Computed values

RPBE gives fcc Cu a bulk modulus of 122 GPa. Experimentally, it has a bulk modulus of 137.8 GPa.
MACE-MPA-0 (machine-learned potential) gives CHfTiW [No. 160] a bulk modulus of 161 GPa.
rev-vdW-DF2 gives cubic GeTe [Fm-3m] a bulk modulus of 48 GPa. Experiment gives GeTe (R3m) a bulk modulus of 35 GPa (synchrotron powder XRD in a diamond anvil cell).
EAM (force field) predicts that CoFe3Pt4 [No. 12] has a bulk modulus of 219 GPa.